{"compound": "SnFe₃", "space_group": "Fm3̄m, no. 225", "method": "DFT-LDA", "N(E) within ~0.2 eV of EF [states/eV per atom]": 0.860, "mean magnitude of the group velocity on the Fermi surface [10⁵ m/s]": 2.618, "spin polarisation in the vicinity of the Fermi level [%]": -33.66, "highest spin moment of any atom [μB]": 2.504, "experimental value": "SnFe3 (P63/mmc): ordered moment = 2.27 μB (single crystal, for Fe, 2 K, SQUID saturation magnetisation per Fe)"}
{"compound": "PtAg", "space_group": "P6̄m2, no. 187", "method": "GGA-PBEsol", "N(E) within ~0.2 eV of EF [states/eV per atom]": 0.390, "mean magnitude of the group velocity on the Fermi surface [10⁵ m/s]": 8.529, "polarization-averaged intraband plasma energy [eV]": 7.083, "bare in-plane plasma frequency ωp,ab [eV]": 7.704, "intraband plasma energy for polarisation parallel to the c axis [eV]": 5.640, "(ρλ)_avg over directions [10⁻¹⁶ Ω m²]": 8.477}
{"compound": "Os", "space_group": "P63/mmc", "method": "vdW-DF-cx", "N(E) within ~0.2 eV of EF [states/eV per atom]": 0.597, "mean magnitude of the group velocity on the Fermi surface [10⁵ m/s]": 7.979}
{"compound": "Rb₄Sb₃Br₃", "space_group": "Cm, no. 8", "method": "GGA-PBEsol", "remark": "doubtful", "N(E) within ~0.2 eV of EF [states/eV per atom]": 0.277}
{"compound": "Si₄GeC₃", "space_group": "Cm, no. 8", "system": "-0.75% uniaxial strain along [010]", "method": "revPBE", "N(E) within ~0.2 eV of EF [states/eV per atom]": 0.140}
{"compound": "Au₂Mn", "space_group": "I4/mmm, no. 139", "method": "GGA-PBE", "N(E) within ~0.2 eV of EF [states/eV per atom]": 0.334, "mean magnitude of the group velocity on the Fermi surface [10⁵ m/s]": 7.881, "spin polarisation in the vicinity of the Fermi level [%]": -5.84, "highest spin moment of any atom [μB]": 3.888, "experimental value": "ordered moment = 3 μB (CaC2 type, for Mn)"}
{"compound": "Cd₂K₄CS₂", "space_group": "P4/mmm, no. 123", "system": "at 2 GPa", "method": "revPBE", "N(E) within ~0.2 eV of EF [states/eV per atom]": 0.495}
{"compound": "Ni₃PdGe₄", "space_group": "Pm, no. 6", "system": "+2% uniaxial strain along [010]", "method": "GGA-PBE", "N(E) within ~0.2 eV of EF [states/eV per atom]": 0.338, "elastic strain energy [meV per atom]": 1.663, "stress along the uniaxial loading direction (positive for tension) [GPa]": 1.822}